Simulation summary

w-BAs was studied in GFN1-xTB (tight binding), where its calculated largest spacing between adjacent energy levels near the Fermi level equals 2.001 eV and its calculated HOMO-LUMO gap equals 2.001 eV. In the lab, BAs (cubic (zinc blende), F-43m) shows a band gap of 1.82 eV (single crystal, 300 K, UV-visible absorption). Within GGA-PBE, Ca2WMoO8 (space group C2) is found to have a calculated largest spacing between adjacent energy levels near the Fermi level of 3.599 eV and a calculated HOMO-LUMO gap of 3.599 eV.